| compound | space group | functional | remark | result | lab value |
|---|---|---|---|---|---|
| Al2 Fe3 | I4, No. 79 | PBEsol | - | largest atomic magnetic moment 2.03 μ_B; μ_0M 1.06 T; magnitude of the spin polarization at the Fermi level 31 %; energy change from FM to the most stable non-FM ordering 32 meV per magnetic atom | - |
| Cu2V2O7 | Fdd2 | r2SCAN | - | largest atomic magnetic moment 0.65 μ_B; μ_0M 0.00 T; energy change from FM to the most stable non-FM ordering -10 meV per magnetic atom | ordered moment = 0.84 μB (for Cu, 5 K, neutron powder diffraction) |
| Mo1 Sr3 Te5 | I4/mcm, No. 140 | r2SCAN | the magnetic order is undecided | largest atomic magnetic moment 1.34 μ_B; μ_0M 0.00 T; magnitude of the spin polarization at the Fermi level 0.00 %; energy change from FM to the most stable non-FM ordering -3 meV per magnetic atom | - |
| Au2 F3 Ta1 | Cm, No. 8 | r2SCAN | the magnetic order is undecided | largest atomic magnetic moment 0.16 μ_B; μ_0M 0.02 T; magnitude of the spin polarization at the Fermi level 19 % | - |
| O4 Ti1 V2 | P-3m1, No. 164 | r2SCAN | - | largest atomic magnetic moment 2.19 μ_B; μ_0M 0.00 T; energy change from FM to the most stable non-FM ordering -148 meV per magnetic atom | - |
| Al1 Ga1 Mn1 Te4 | P-1, No. 2 | r²SCAN+rVV10 | - | largest atomic magnetic moment 4.30 μ_B; μ_0M 0.00 T; energy change from FM to the most stable non-FM ordering -101 meV per magnetic atom | - |
| O6 Pd1 Si1 Te1 | P312, No. 149 | r2SCAN | - | largest atomic magnetic moment 1.38 μ_B; μ_0M 0.00 T; energy change from FM to the most stable non-FM ordering -41 meV per magnetic atom | - |
| Co1 Hf1 O3 | P63mc, No. 186 | r²SCAN+U | the magnetic order is undecided | largest atomic magnetic moment 2.52 μ_B; μ_0M 0.00 T | - |
| Fe1 O4 Os1 | Pnc2, No. 30 | r²SCAN+U | - | largest atomic magnetic moment 3.85 μ_B; μ_0M 0.00 T; energy change from FM to the most stable non-FM ordering -90 meV per magnetic atom | - |
| Cr1 Fe2 Ga1 Ti2 | C2/m, No. 12 | r2SCAN | the magnetic order is undecided | largest atomic magnetic moment 2.11 μ_B; μ_0M 0.18 T; magnitude of the spin polarization at the Fermi level 23 % | - |
| Cu4 O4 S1 Te1 | P-1, No. 2 | r²SCAN+rVV10 | the magnetic order is undecided | largest atomic magnetic moment 0.71 μ_B; μ_0M 0.05 T; magnitude of the spin polarization at the Fermi level 1 %; energy change from FM to the most stable non-FM ordering 0.0 meV per magnetic atom | - |
| Al1 Ge1 O10 Ru2 Sr2 | P2/c, No. 13 | r2SCAN | - | largest atomic magnetic moment 1.10 μ_B; μ_0M 0.00 T; energy change from FM to the most stable non-FM ordering -89 meV per magnetic atom | - |